DFT results

crystal & space group & case & experiment & functional & remark & result \\
\hline
Mn2Al2Si & P-3m1 & - & - & DFT (PBEsol) & - & elastic tensor component C13 48.27 GPa; elastic tensor component C33 281.2 GPa; elastic tensor component C44 80.77 GPa; maximum atom-resolved spin moment 1.643 μ_B; Hill-averaged Poisson ratio 0.296; polycrystalline longitudinal elastic wave velocity vl 7.010 km/s \\
S & C2/c & at 8 GPa & - & rev-vdW-DF2 & doubtful & directionally averaged hole effective mass (harmonic mean) 0.901 m_0 \\
Pt2Pb5 & R-3m & - & - & r2SCAN+rVV10 & - & density of electronic states g(E) within roughly 0.2 eV on either side of the Fermi level 0.473 states/eV per atom \\
Zr3Co3Zn2Hg & Amm2 & (001)-plane biaxial strain: -3% & - & DFT (PBEsol) & - & computed band gap Eg 0.00 eV \\
Lu4SeS3 & Cmmm & - & - & r2SCAN meta-GGA & - & ΔEf -2.01 eV per atom \\
NaLaNiCuAs2 & P-6m2 & (0001)-plane biaxial strain: -1.6% & - & DFT-LDA & - & density of electronic states g(E) within roughly 0.4 eV on either side of the Fermi level 0.512 states/eV per atom \\
Mn2CrTiS6 & R3 & - & - & HISS & not the ground state & maximum atom-resolved spin moment 4.356 μ_B \\
Ta3Au & Cmmm & at 8 GPa & Ta3Au (Pm-3n) at ambient pressure: volume = 17.78 Å³/atom (diffraction) & HSE06 hybrid DFT & - & average volume per atom 17.1 Å³/atom \\
In2Ga3P4As & Cm & +2% uniaxial strain along [100] & - & r2SCAN meta-GGA & - & average volume per atom 23.1 Å³/atom \\
LiLuS2 & R-3m & (0001)-plane biaxial strain: -3% & unstrained LiLuS2 (α-NaFeO2 type, R-3m): a = 3.813, c = 18.41 Å (X-ray diffraction) & HSE06 hybrid DFT & - & lattice parameter a 3.711 angstrom; unit-cell edge length c 18.70 angstrom; mass density 5.494 g cm⁻³; average nearest-neighbor distance ⟨dNN⟩ 2.649 angstrom; smallest first-neighbour distance of lutetium 2.651 angstrom; d_max from Lu to its first coordination shell 2.651 angstrom \\
B2 quicklime & - & at 6 GPa & CaO (phase not stated) at ambient pressure: smallest direct gap = 6.88 eV (2 K, at X) & AM05 & - & computed min. direct gap 2.979 eV \\
TaNbAsBi & Cm & - & - & r2SCAN meta-GGA & - & mass density 11.50 g cm⁻³; average nearest-neighbor distance ⟨dNN⟩ 2.674 angstrom; lattice parameter a 12.58 angstrom; unit cell dimension b 3.616 angstrom; unit-cell edge length c 7.364 angstrom; angle β between the conventional lattice vectors a and c 105.9 degrees \\
TiMo2S8 & C2/m & in the ZrMo2S8 lattice & - & HSE06 hybrid DFT & - & density of electronic states g(E) within roughly 0.4 eV on either side of the Fermi level 0.104 states/eV per atom \\
MoPt4Ni3 & I4/mmm & - & - & r2SCAN meta-GGA & - & lattice parameter a 3.838 angstrom; unit-cell edge length c 14.74 angstrom; mass density 16.10 g cm⁻³; average nearest-neighbor distance ⟨dNN⟩ 2.635 angstrom; smallest first-neighbour distance of platinum 2.623 angstrom; d_max from Pt to its first coordination shell 2.714 angstrom \\
AsOF & Cc & (100)-plane biaxial strain: +1% & - & PBEsol+D3(BJ) & - & directionally averaged hole effective mass (harmonic mean) 1.671 m_0 \\
Tl3MnCl5 & I4/mcm & - & - & HSE06 hybrid DFT & - & computed band gap Eg 4.14 eV \\